Calculations on the (111) surface of Si₂BP (I-42d) with r²SCAN (remark: may be polar) yield a surface formation energy of 1.86 J/m^2.
Calculations on Mn₂CoAs₃ (manganese cobalt arsenide) (R-3m) with r²SCAN yield a maximum on-site magnetic moment of 3.88 μB, a saturation magnetisation μ_0M_s of 0.98 T, an abs(P(E_F)) of 70 % and an energy by which FM order is favored over the best competing order of 31 meV per magnetic atom.
With r²SCAN+rVV10, we obtain for gamma-Si3N4 (Fd-3m) a mean atomic volume of 8.2 A^3/atom. In the lab, Si3N4 (P63/m) shows a volume of 10.39 Å³/atom (150 K, diffraction).
Calculations on the (001) surface of ZrNbN2 (P4/nmm) with r²SCAN yield a WF of 2.11 eV.
Calculations on ScZr₇Ni₄Pd₄Sn₈ (Imm2) with r²SCAN yield a shear elastic modulus of 59 GPa and a modulus of elasticity in tension of 154 GPa.
Calculations on Ti₄W₆O₂₅ (titanium tungsten oxide) (I-4) with r²SCAN+U yield a volumetric mass density of 6.26 g/cm^3, an energy above the convex hull of competing phases of 44 meV per atom and an electronic DOS g(E_F) of 0.06 per eV per atom.
With HSE, we obtain for BiAl₂O₃F₃ (Pnma) a theoretical band gap E_g of 4.01 eV.
With HSEsol, we obtain for Bi₁₆Ge₂Si₁₀O₄₇(O₂) (P1) a theoretical band gap including spin-orbit coupling of 4.55 eV, a volumetric mass density of 6.90 g/cm^3 and an energy above the convex hull of competing phases of 26 meV per atom.
Calculations on Re₄TcC₃ (rhenium technetium carbide) (P3m1) with r²SCAN yield a shear elastic modulus of 274 GPa and a modulus of elasticity in tension of 673 GPa.
Calculations on LiAs₃O₈ (P2₁/c) with r²SCAN+rVV10 yield a net magnetization of 0.00 Bohr magnetons per atom.
Calculations on Nb₅Bi₄ intermetallic (I4/m) with r²SCAN yield a formation energy of -0.04 eV/atom.
Calculations on KTaMoO₆ (potassium tantalum molybdenum oxide) (Cc) with r²SCAN yield an electron self-trapping energy of 0.98 eV, an electron polaron level below the CBM of 2.04 eV and a self-trapping energy of a metal- or metalloid-centered electron polaron of 0.98 eV.
Calculations on the (001) surface of ZrCoNiGaAl₄ (I4mm) (slab: large) with RPBE yield a RPBE-calculated nitrogen adsorption energy ΔE_N* of -1.41 eV.
Calculations on CaBiO2Cl (P21/m) with HSE yield a theoretical band gap E_g of 4.60 eV.
With HSEsol, we obtain for KMgBO₃ (P2₁3) a net magnetization of 0.00 Bohr magnetons per atom.
With r²SCAN, we obtain for CaW₄Ru₄₅Os₆ intermetallic (P3m1) a volumetric mass density of 13.85 g/cm^3, an energy above the convex hull of competing phases of 40 meV per atom, a cohesive energy of the solid of 6.52 eV/atom and an electronic DOS g(E_F) of 0.73 per eV per atom.
Calculations on the (001) surface of LiZn₅Ti₁₂O₃₀ (lithium zinc titanium oxide) (Cm) with r²SCAN yield a fluorine adsorption energy calculated with the r²SCAN functional of 1.31 eV.
With r²SCAN, we obtain for the (11-20) surface of HfZn intermetallic (R-3m) a surface formation energy of 1.90 J/m^2.
Calculations on CsSm₆₃ intermetallic (Fm-3m) with r²SCAN (remark: 4f moments left out) yield a net magnetization of 0.00 Bohr magnetons per atom.
Calculations on La₁₁AgAl₆B₆₀ (lanthanum silver aluminum boride) (P4/mmm) with r²SCAN yield a net magnetization of 0.00 Bohr magnetons per atom.
Calculations on CoTaO4 (I41md) with r²SCAN yield a formation energy of -2.29 eV/atom.
Calculations on the (101) surface of SmRu₂Si₂ (samarium ruthenium silicide) (Pnma) with r²SCAN yield a surface formation energy of 1.86 J/m^2.
With r²SCAN+rVV10, we obtain for the (130) surface of NaAlZr₂N₄ (sodium aluminum zirconium nitride) (Cmcm) a surface formation energy of 1.41 J/m^2.
Calculations on Mg₈Nb₇O₂₄(PO₄) (P1) with r²SCANh yield a theoretical band gap E_g of 4.81 eV.
With r²SCAN+rVV10, we obtain for ordered Cd₀.₇₅Zn₀.₂₅O (Pmn2₁) a net magnetization of 0.00 Bohr magnetons per atom.
Calculations on Cs₁₂Ag₆Bi₅AuCl₃₆ (C2/m) with HSE yield a net magnetization of 0.00 Bohr magnetons per atom.
Calculations on the (210) surface of K2HgTe (Fm-3m) with r²SCAN+rVV10 yield a surface formation energy of 0.39 J/m^2.
With HSE, we obtain for ThSiS4 (I41/acd) a theoretical minimum direct band gap of 3.50 eV and a theoretical band gap including spin-orbit coupling of 3.38 eV.
With r²SCAN, we obtain for KNa₂CuAg₂As₂ (C2/m) a mean atomic volume of 22.8 A^3/atom.
Calculations on Ba₂MgO₂F₂ (I4/mmm) with r²SCAN yield a volumetric mass density of 5.02 g/cm^3 and a cohesive energy of the solid of 5.14 eV/atom.
With r²SCAN+rVV10, we obtain for the (203) surface of LiMgSb (P42/mmc) a surface formation energy of 0.58 J/m^2.
With r²SCAN, we obtain for kesterite Ag2ZnGeS4 (I-4) a compression modulus of 65 GPa.